Computed values

formula  symmetry  case  method  mean atomic volume [Å^3/atom]  observed
Na₃W₂O₇  #139  -  r²SCAN+U  12.3  -
RbKCu2F6  P4/m  -  HSE06  14.4  -
YbNi₂Ge₂  #139  -  r²SCAN  15.9  -
PaN₂  #12  -  r²SCAN  13.2  -
ZrNbCo  #70  -  PBE  16.8  -
CuZn₂BS₄  #121  -  HSEsol  16.5  -
Si₂O₃Br₂  #150  -  rev-vdW-DF2  25.0  -
KSc₂InTe₄  #10  -  HSEsol  30.6  -
ThNF  #166  -  optB86b-vdW  15.7  -
TiVO₂  #166  NSP calculation  r²SCAN  9.3  -
Ru2P  Fm-3m  -  r²SCAN  13.9  Ru2P (Pnma): volume = 13.09 Å³/atom (diffraction)
ScTi₂CuB₄  #25  -  r²SCAN  10.5  -
LaMn₂TaO₆  #86  -  r²SCAN  12.3  -
Ca₂Ni₅Ga  #164  -  r²SCAN+rVV10  16.9  -
2H-SnS₂  -  -  r²SCAN  24.4  -
Ba₃InO  #221  -  r²SCAN+rVV10  32.8  -